First-principles data

Calculations on a (110)-oriented NaCl-type CsCl surface (17.5 Å slab) with DFT (PBE) yield a theoretical E_g (direct) of 4.187 eV. In the lab, bulk CsCl (Pm-3m) shows a band gap of 8.1 eV. Calculations on the (100) surface of In3PAsSb (space group Imm2) (10.9 Å film) with HSE06 hybrid DFT yield a theoretical E_g (direct) of 1.191 eV. With DFT (PBE), we obtain for SrBaF2I2 (space group P21/m) a theoretical E_g (direct) of 4.142 eV. Calculations on monoclinic HfO2 (space group P21/c) with HSE06@PBE yield a theoretical E_g (direct) of 5.897 eV. Measurements on HfO2 (P21/c) find a smallest direct gap of 5.61 eV (monoclinic, powder, 300 K, diffuse reflectance). With HSE06@PBE, we obtain for a (11-20)-oriented wurtzite AlSb surface (8.8 Å slab) a theoretical E_g (direct) of 1.905 eV. Experiment gives bulk AlSb (F-43m) a smallest direct gap of 2.22 eV. With r2SCAN meta-GGA, we obtain for Ba5P4 (barium phosphide) (space group Pnma) a theoretical E_g (direct) of 1.293 eV. With DFT-LDA, we obtain for a (0001) slab of SnGe (tin germanide) (space group R-3m) (7.2 Å thick hydrogen-passivated film) (remark: doubtful: the gap is so narrow that the bands may be crossed or inverted) a theoretical E_g (direct) of 0.053 eV. Calculations on the (001) surface of rock-salt RbF (space group Fm-3m) (17.2 Å film) with PBE+D3 yield a theoretical E_g (direct) of 4.877 eV. In experiments on bulk RbF (Fm-3m), the band gap is 10.3 eV. Calculations on a two-dimensional crystal of HfZr2Se6 (hafnium zirconium selenide) (space group R-3) (2L) with DFT-LDA yield a theoretical E_g (direct) of 1.095 eV. Calculations on a two-dimensional crystal of Ge5SiAsP5 (space group Cm) (3L) with HSE06@PBE yield a theoretical E_g (direct) of 1.342 eV. With HSE06@PBE, we obtain for a two-dimensional crystal of BiSbTe3 (space group R3m) (2L) a theoretical E_g (direct) of 0.724 eV. With HSE06 hybrid DFT, we obtain for the (010) surface of marcasite FeS2 (space group Pnnm) (10.8 Å film) (remark: doubtful) a theoretical E_g (direct) of 1.784 eV. Calculations on a (010)-oriented AlGa3As3Sb surface (space group Cm) (8.2 Å slab) with HSE06@PBE yield a theoretical E_g (direct) of 1.890 eV. With HSE03, we obtain for rutile TiO2 (space group P42/mnm) a theoretical E_g (direct) of 3.144 eV. In experiments on it, the smallest direct gap is 3.2 eV (rutile). With r2SCAN+rVV10, we obtain for a sheet of Sb4SeSTe4 (space group Pm) (2 layers) a theoretical E_g (direct) of 0.666 eV. With DFT-LDA, we obtain for a (11-20) slab of YAlO3 (yttrium aluminum oxide) (space group R-3c) (5.3 Å slab) a theoretical E_g (direct) of 4.070 eV. Calculations on a two-dimensional crystal of Sb2SeTe2 (space group R3m) (3L) with DFT-LDA (remark: doubtful: the gap is so narrow that the bands may be crossed or inverted) yield a theoretical E_g (direct) of 0.150 eV. In the lab, bulk Sb2SeTe2 (alloy, R-3m) shows a band gap of 0.24 eV (300 K, infrared transmission). With HSE06@PBE, we obtain for N-phase NbNaO3 a theoretical E_g (direct) of 4.575 eV. As measured, NbNaO3 (Pbcm) has a smallest direct gap of 4.45 eV (295 K, spectroscopic ellipsometry). With HSEsol, we obtain for a two-dimensional crystal of GeSSe (space group P3m1) (1L) a theoretical E_g (direct) of 1.378 eV. Calculations on the (100) surface of Al5PAs4 (space group I-4) (13.4 Å film) with HSE06@PBE yield a theoretical E_g (direct) of 0.959 eV. With DFT-LDA, we obtain for the (001) surface of AlH3 (space group Pnnm) (8.6 Å film) a theoretical E_g (direct) of 2.053 eV. When bulk AlH3 (R-3c) is measured, the optical gap is 3.72 eV (powder, UV-vis diffuse reflectance absorption edge). Calculations on a (10-10)-oriented 4H-SiC surface (10.7 Å thick hydrogen-passivated film) with HSE06 hybrid DFT yield a theoretical E_g (direct) of 3.616 eV. In the lab, bulk SiC (3C, F-43m) shows a smallest direct gap of 6.0 eV (298 K). With r2SCAN+D3(BJ), we obtain for Ga2SeS (space group P-3m1) a theoretical E_g (direct) of 1.645 eV. With optB88-vdW, we obtain for a (11-20)-oriented AlGaB2N4 surface (space group P3m1) (4.3 Å slab) a theoretical E_g (direct) of 1.505 eV. Calculations on a sheet of WMoS2Se2 (space group Cm) (2 layers) with HSE06@PBE yield a theoretical E_g (direct) of 2.008 eV. Experiment gives WMoS2Se2 (alloy, P63/mmc) an optical gap of 1.74 eV (nanostructure, UV-Vis absorbance). Calculations on a slab cut parallel to the (10-10) plane of MgO (magnesium oxide) (thickness ≈ 14 Å) with PBE+D3(BJ) yield a theoretical E_g (direct) of 3.085 eV. Calculations on a (100) slab of InGa2N3 (indium gallium nitride) (space group Cmc21) (5.0 Å slab) with HSE06@PBE yield a theoretical E_g (direct) of 2.237 eV. With PBEsol+D3(BJ), we obtain for a (010)-oriented Al6As4SbP surface (space group Cm) (6.1 Å slab) (remark: doubtful: the gap is so narrow that the bands may be crossed or inverted) a theoretical E_g (direct) of 0.123 eV. With DFT (PBE), we obtain for a (100) slab of Sc5AlN6 (scandium aluminum nitride) (space group C2/m) (20.1 Å slab) (remark: doubtful: the gap is so narrow that the bands may be crossed or inverted) a theoretical E_g (direct) of 0.094 eV. Calculations on a two-dimensional crystal of 4H-SnS2 (space group P63mc) (2L) with HSE06 hybrid DFT yield a theoretical E_g (direct) of 2.538 eV. In the lab, bulk SnS2 (CdI2 type (C6), P-3m1) shows a smallest direct gap of 2.88 eV (direct transition, optical absorption). With HSE06@PBE, we obtain for a (100) slab of Ga4AlP5 (gallium aluminum phosphide) (space group Imm2) (3.9 Å slab) a theoretical E_g (direct) of 2.748 eV. With HSE06@PBE, we obtain for a two-dimensional crystal of orthorhombic SnSe (space group Pnma) (3L) a theoretical E_g (direct) of 1.347 eV. In experiments on bulk SnSe (orthorhombic layered, Pnma), the smallest direct gap is 1.06 eV (single crystal, 300 K, spectroscopic ellipsometry).